Simulation summary

1. Sc4GeN3 (space group P63/mmc): DFT-r2SCAN volume per atom 13.3 Å³ per atom
2. Be$_{7}$C$_{2}$N$_{2}$ (space group Fd$\bar{3}$m, #227): DFT-r2SCAN volume per atom 6.7 Å³ per atom
3. TiV2N3 (space group C2/m): DFT-r2SCAN volume per atom 9.2 Å³ per atom
4. IrPt$_{6}$Ge (space group Fm$\bar{3}$m, #225): DFT-r2SCAN volume per atom 15.1 Å³ per atom
5. ordered CdTe$_{0.75}$Se$_{0.25}$ (space group I$\bar{4}$2m, #121): r²SCANh volume per atom 33.6 Å³ per atom
6. RbPtBi (space group I4/mmm): r²SCAN+rVV10 volume per atom 39.7 Å³ per atom
7. Mg3Ag5 (space group P2/m): DFT-r2SCAN volume per atom 17.8 Å³ per atom
8. LaPtAl (space group Pnma, #62): DFT-r2SCAN volume per atom 21.8 Å³ per atom
9. Hg$_{3}$Sc$_{7}$N$_{6}$ (space group P$\bar{3}$m1, #164): DFT-r2SCAN volume per atom 14.0 Å³ per atom
10. Li2BaSrGa2N4 (space group P21/c): r²SCAN+rVV10 volume per atom 13.9 Å³ per atom
11. Nb2Se3S3 (space group P-1): DFT-r2SCAN volume per atom 21.8 Å³ per atom
12. PdHf3V8O24 (space group P-1): DFT-HSE06 volume per atom 13.5 Å³ per atom
13. La$_{2}$Bi$_{4}$Sn$_{6}$O$_{21}$ (space group Fdd2, #43): DFT-r2SCAN volume per atom 14.0 Å³ per atom
14. antiperovskite Sr$_{3}$SbN: r²SCAN+rVV10 volume per atom 27.5 Å³ per atom
15. BeGe20Si10N40 (space group Pm): DFT-r2SCAN volume per atom 11.5 Å³ per atom
16. NaSnN (space group P3m1): r²SCAN+rVV10 volume per atom 17.2 Å³ per atom; vs measured: NaSnN (P63mc): volume = 17.44 Å³/atom (220 K, diffraction)
17. Ca3MnN3 (space group P63/m): DFT-HSE06 volume per atom 15.9 Å³ per atom
18. Cs2BaMgH6 (space group Fm-3m): DFT-r2SCAN volume per atom 19.8 Å³ per atom
19. SrRu$_{2}$P$_{2}$ (space group I4/mmm, #139): DFT-r2SCAN volume per atom 18.4 Å³ per atom
20. Ni$_{4}$Ga$_{3}$Ge$_{4}$ (space group R$\bar{3}$m, #166): DFT (LDA) volume per atom 13.9 Å³ per atom
21. SmRh$_{2}$Ge$_{2}$ (space group I4/mmm, #139): DFT-r2SCAN volume per atom 17.8 Å³ per atom
22. Hg$_{3}$Al$_{2}$C (space group P6$_{3}$/mmc, #194): DFT-r2SCAN volume per atom 16.9 Å³ per atom
23. Ca2PI (space group R-3m): DFT-r2SCAN volume per atom 29.7 Å³ per atom; vs measured: volume = 29.75 Å³/atom (diffraction)
24. In4Hf9N6 (space group P-6m2): DFT-r2SCAN volume per atom 15.6 Å³ per atom
25. CsSc$_{6}$Se$_{8}$ (space group P2/m, #10): DFT-r2SCAN volume per atom 26.4 Å³ per atom
26. BaNiAs$_{2}$O$_{7}$ (space group P2$_{1}$/c, #14): r²SCAN+U volume per atom 14.6 Å³ per atom
27. CsLuF$_{4}$ (space group Pmma, #51): DFT-r2SCAN volume per atom 18.3 Å³ per atom
28. Mn$_{3}$Pt (space group P$\bar{4}$m2, #115): DFT-r2SCAN volume per atom 14.6 Å³ per atom; vs measured: Mn3Pt (Pm-3m): volume = 14.08 Å³/atom (diffraction)
29. Mo$_{3}$O$_{8}$(NO$_{3}$)$_{2}$ (space group Imm2, #44): rev-vdW-DF2 volume per atom 12.1 Å³ per atom
30. layered perovskite Sr$_{2}$IrO$_{4}$: DFT-r2SCAN volume per atom 13.9 Å³ per atom; vs measured: volume = 13.89 Å³/atom (diffraction)
31. Al$_{4}$GeO$_{8}$ (space group P2$_{1}$/c, #14): DFT-r2SCAN volume per atom 8.7 Å³ per atom
32. V$_{6}$Cd$_{3}$C$_{4}$ (space group P$\bar{3}$1m, #162): DFT-r2SCAN volume per atom 12.5 Å³ per atom